Computed values

LiNbO3-type zinc metatitanate, uniaxial strain ε = -1.6% along [1$\bar{1}$00] by r²SCAN → strain energy per atom 2.006 meV atom⁻¹, uniaxial stress (tension positive) -3.945 GPa
trigonal AsGa$_{2}$Sb [P3m1, #156], at p = 4 GPa by PET-OMAD-S (machine-learned potential) → lowest optical phonon frequency at Γ (imaginary shown as negative) 28.45 cm⁻¹
cubic InNa$_{2}$Pb [F$\bar{4}$3m, #216] by DFT-LDA → E$_{form}$ -0.2 eV per atom
fluorite-type nickel disilicide, +0.75% (110) biaxial strain by r²SCAN → atomic volume 13 Å3/atom [experiment: unstrained NiSi2 (Fm-3m): volume 13.17 Å³/atom (diffraction)]
tetragonal AlCu$_{2}$InSe$_{4}$ [I$\bar{4}$2m, #121] by GW (G0W0@HSE06) → theoretical band gap 1.1 eV
CrAl [Cmcm] by PBEsol+DMFT → largest local d moment surviving at long times in the paramagnet 1.047 μB, largest instantaneous d-shell moment m$_{inst}$ 2.312 μB, quasiparticle mass enhancement factor m*/m$_{b}$ 2.187
SrMg2P2 [I4/mmm] by SOGGA11 → theoretical band gap 0.8 eV
Zn6PbS6Se [R3m] by HSE → CBM effective mass 1.01 m0
orthorhombic N$_{5}$TaW$_{4}$ [Amm2, #38] by r²SCAN → atomic volume 10 Å3/atom
trigonal Al$_{2}$Cu$_{2}$Ru [P3m1, #156] by DFT-LDA → E$_{form}$ -0.1 eV per atom
tetragonal InTi$_{2}$W [P4/mmm, #123] by r²SCAN → atomic volume 17 Å3/atom
tetragonal Si$_{5}$Sn [I$\bar{4}$m2, #119] by BEEF-vdW → speed of sound (shear waves, polycrystal) 4.097 km/s, Debye temperature from elastic constants 476.6 K
rhombohedral Hg$_{2}$Se$_{4}$TeZn$_{3}$ [R3m, #160], +1% (0001) biaxial strain by r²SCAN → theoretical lowest direct bandgap 0.211 eV
inverse Heusler Co$_{2}$GaNi by PBEsol+SOC → theoretical band gap 0.0 eV
rhombohedral Ge$_{4}$Hf$_{4}$NiPt$_{3}$ [R3m, #160] by r²SCAN → CBM effective mass 1.11 m0
rhombohedral Al$_{5}$As$_{2}$N$_{2}$P [R3m, #160], at p = 4 GPa by HSE → theoretical band gap 0.0 eV